crystal	symmetry	case	method	remark	result	experiment
manganese monoxide	Cmc21	-	LDA+U	-	volume per atom 12.7 Å^3/atom	MnO (Fm-3m): volume = 10.96 Å³/atom (diffraction)
MgY2SiO6	R-3	-	DFT (LDA)	-	formation energy per atom -3.56 eV atom⁻¹	-
Rb2AsCl5	I4mm	-	hybrid DFT (HSE06)	-	computed band gap Eg 4.15 eV	-
NbWMo2	Imm2	-	PET-OMAD-S (machine-learned potential)	-	volume per atom 15.9 Å^3/atom	-
CdZn3S2Se2	P3m1	-	DFT-PBEsol	-	volume per atom 22.1 Å^3/atom	-
CaInI3	Cmcm	-	DFT (r2SCAN)	-	crystallographic density Dx 4.421 g/cm3; mean NN distance 3.184 angstrom; unit cell dimension a 4.561 angstrom; lattice parameter b 15.11 angstrom; cell parameter along the c axis 11.68 angstrom; avg. 1NN shell distance (I site) 3.199 angstrom	-
tetragonal silver thiogallate	-	(001) biaxial strain, ε∥ = -4.5%, ε⊥ = 0	DFT-PBEsol	-	computed band gap Eg 1.22 eV	unstrained AgGaS2 (I-42d): band gap = 2.7 eV
rock-salt SrO	Fm-3m	-	SG4	-	volume per atom 17.0 Å^3/atom	volume = 17.18 Å³/atom (diffraction)
CdHgS2	P3m1	-	DFT (r2SCAN)	-	formation energy per atom -0.53 eV atom⁻¹	-
ScIrRhAl	I-4m2	-	hybrid DFT (HSE06)	-	density of states within about 0.4 eV of the Fermi energy 0.114 states/eV per atom	-
GaAl2BP4	P3m1	+0.5% biaxial strain in the (0001) plane	hybrid DFT (HSE06)	-	computed Eg^dir 1.526 eV	-
RhCu2Al	P4/mmm	-	DFT (r2SCAN)	-	crystallographic density Dx 8.518 g/cm3; mean NN distance 2.527 angstrom; unit cell dimension a 3.574 angstrom; cell parameter along the c axis 3.921 angstrom; average of the 12 shortest interatomic distances from the Rh site 2.611 angstrom	-
NaMgCuF6	P312	-	TASK	doubtful	CBM effective mass 7.67 m₀	-
CsRbI2	P-6m2	-	DFT (r2SCAN)	-	volume per atom 54.6 Å^3/atom	-
niobium monotelluride	P63/mmc	-	DFT (r2SCAN)	without LO-TO splitting	maximum zone-center phonon frequency (no LO-TO splitting) 194 cm⁻¹	-
Mg2EuAs2	P-3m1	ε_biax = -1% in the (0001) plane	DFT-PBEsol	-	volume per atom 23.1 Å^3/atom	-